| Compound | Symmetry | expt. | Functional | Shear modulus [GPa] | Young's modulus [GPa] | Poisson ratio | Density [g/cm³] | Hydrostatic bulk modulus [GPa] | Universal anisotropy index |
|---|---|---|---|---|---|---|---|---|---|
| LaSc2O4 | Fd-3m | - | r2SCAN meta-GGA | 41.5 | 114 | 0.37 | 4.86 | 147 | 1.8 |
| calcium iron cobalt carbide Ca₂Fe₂Co₃C₄ | No. 69 | - | r2SCAN meta-GGA | 111 | 281 | 0.26 | 5.96 | 194 | 0.45 |
| Ca2Ni4ZnGe3 | P-4m2 | - | r2SCAN meta-GGA | 34.1 | 92.3 | 0.35 | 6.17 | 106 | 1.1 |
| Mg₃Ir₄Al₇ intermetallic | No. 12 | - | r2SCAN meta-GGA | 55.0 | 145 | 0.31 | 7.40 | 127 | 1.4 |
| Hf2NbRu5B2 | P4/mbm | - | r2SCAN meta-GGA | 140 | 357 | 0.28 | 11.9 | 266 | 0.11 |
| BLaMoO₆ | No. 4 | - | r2SCAN meta-GGA | 37.3 | 99.6 | 0.34 | 4.90 | 99.8 | 0.74 |
| C₃HgKN₃S₃ | No. 11 | C3HgKN3S3 (monoclinic): density 3 g/cm³ | r2SCAN meta-GGA | 5.2 | 13.8 | 0.32 | 2.98 | 12.4 | 1.7 |
| praseodymium thulium sulfide PrTm₃S₆ | No. 11 | - | r2SCAN meta-GGA | 39.5 | 102 | 0.29 | 6.06 | 80.1 | 0.21 |
| Y₂TaRu₃ intermetallic | No. 65 | - | r2SCAN meta-GGA | 73.2 | 190 | 0.30 | 10.1 | 157 | 0.39 |
| copper silicide Cu₂Si | No. 65 | - | r2SCAN meta-GGA | 47.1 | 128 | 0.36 | 7.21 | 155 | 0.55 |
| B₃LaO₁₀Sr₄ | No. 8 | - | r2SCAN meta-GGA | 32.6 | 87.4 | 0.34 | 4.31 | 91.4 | 0.40 |
| ordered Hf₀.₅Zr₀.₅B₂ | No. 47 | Hf0.5Zr0.5B2 (alloy, P6/mmm): Young's modulus 528.2 GPa (98% dense, micro-indentation) | r2SCAN meta-GGA | 246 | 555 | 0.13 | 8.59 | 250 | 0.15 |
| zinc manganese sulfide Zn₂MnS₃ | No. 9 | - | r2SCAN meta-GGA | 28.0 | 74.4 | 0.33 | 3.86 | 72.1 | 0.88 |
| ScHfB4 | P6/mmm | - | r2SCAN meta-GGA | 232 | 516 | 0.12 | 7.41 | 222 | 0.10 |
| calcium indium gallium oxide Ca₂InGaO₅ | No. 36 | - | r2SCAN meta-GGA | 63.5 | 163 | 0.28 | 4.94 | 123 | 0.36 |
| SrMgPt2Sn | I-4m2 | - | r2SCAN meta-GGA | 27.2 | 74.1 | 0.36 | 9.29 | 90.0 | 0.14 |
| yttrium magnesium antimonide Y₆Mg₂₃Sb | No. 225 | - | r2SCAN meta-GGA | 21.0 | 54.5 | 0.30 | 2.73 | 44.6 | 2.4 |
| SmZn₂ intermetallic | No. 74 | - | r2SCAN meta-GGA | 31.6 | 81.2 | 0.29 | 7.59 | 62.0 | 0.54 |
| Ag3SbS4 | Pmn21 | - | r2SCAN meta-GGA | 11.8 | 32.8 | 0.39 | 4.92 | 50.5 | 0.32 |
| YPd7 | Fm-3m | - | r2SCAN meta-GGA | 47.6 | 130 | 0.36 | 10.8 | 158 | 2.0 |
| MgV2Ga4 | I4/mmm | - | r2SCAN meta-GGA | 61.4 | 153 | 0.24 | 6.06 | 99.6 | 1.0 |
| Ba2InGa3Sn4 | P-4m2 | - | r2SCAN meta-GGA | 13.4 | 36.6 | 0.36 | 6.29 | 44.4 | 5.7 |
| copper molybdenum oxide Cu₂MoO₅ | No. 12 | - | r2SCAN meta-GGA | 21.1 | 57.0 | 0.35 | 4.72 | 50.5 | 11 |
| C₈H₈Cl₂O₆ | No. 14 | - | r2SCAN+rVV10 | 10.7 | 26.8 | 0.26 | 1.83 | 15.6 | 3.4 |